Calculated properties

GGA-PBEsol predicts that MnCoRuSn [Pmmm] has a magnetic moment of 1.01 Bohr magnetons per atom.

PBEsol+SOC predicts that Fe2Pd2Al [R-3m] (on the lattice of Fe2Co2Al) has an average DOS within approximately ±0.2 eV of the Fermi level of 0.823 states/eV per atom, a maximum local spin moment of 2.321 Bohr magnetons and a maximum absolute site-resolved orbital moment m_orb of 0.034 Bohr magnetons.

DFT-LDA predicts that CuInSTe [I212121] has a ΔEf of -0.35 eV per atom.

optPBE-vdW predicts that hexagonal close-packed titanium has a volume of 17.3 Å³/atom. Experiment gives it a volume of 17.64 Å³/atom (diffraction).

HSE predicts that C14 Be2Mo has a volume of 10.2 Å³/atom.

HSE gives AgPt8 [I4/mmm] an average DOS within approximately ±0.4 eV of the Fermi level of 0.859 states/eV per atom.

CHGNet 0.3.0+D3(BJ) (machine-learned potential) predicts that Cd3SSe3TeZn2 [Cm] (uniaxial strain ε = -1% along [010]) (remark: without LO-TO splitting) has a maximum zone-center phonon frequency (no LO-TO splitting) of 236 cm^-1.

r²SCAN+D3(BJ) predicts that Bi4Se3 [R-3m] has a volume of 30.8 Å³/atom.